Within r2SCAN+D3(BJ), N substituting for O (site 5 of 6) in MgCdZnO3 in P3m1 (1 in 18) is found to have a ΔE_sub of 5.05 eV.

Within WC, barium incorporated on the lanthanum sublattice in LaVGe₃ in P6₃/mmc, No. 194 (site fraction 1/6) is found to have a near-Fermi-level density of states (DOS, window half-width ≈ 0.4 eV) of 0.467 states/eV per atom.

Measurements on SiO2 (amorphous) find an electron affinity of 0.9 eV (300 K, approximate). the (100) α-cristobalite SiO₂ surface in P4₁2₁2, No. 92 (t_film = 5.0 Å) was studied in SCAN, where its conduction band minimum below the vacuum level equals 2.64 eV.

Within PBEsol, the (110) W₅Re₂ surface in C2/m, No. 12 (t_film = 4.3 Å) is found to have a ⟨d_NN⟩ of 2.485 Å, a film thickness (nucleus to nucleus) of 3.121 Å and a minimum atomic pair distance r_min of 2.447 Å.

A neutral sulfur vacancy (next to 3 Ta) in TaMoS₄ in P-6m2, No. 187 (periodic cell with 24 atoms) was studied in PBE+D3(BJ), where its near-Fermi-level density of states (DOS, window half-width ≈ 0.4 eV) equals 0.251 states/eV per atom.

In experiments on GaTe (C2/m), the band gap is 1.67 eV (nanostructure, 4 layers, room-temperature photoluminescence peak). Within HSE06@PBE, a sheet of GaTe in R3m (3 layers) is found to have a computed bandgap energy of 1.03 eV.

When GaP (cubic, F-43m) is measured, the electron affinity is 4 eV. Within HSE06@PBE, the (11-20) hexagonal GaP surface (t_film = 7.7 Å) is found to have a conduction band minimum below the vacuum level of 3.54 eV.

Arsenic incorporated on the silicon sublattice (site 5 of 9) in GeSi₃ in P3m1, No. 156 (site fraction 1/27) was studied in revPBE (remark: doubtful), where its total spin magnetic moment of the cell equals 0.020 μB and its maximum site-projected spin moment equals 0.004 μB.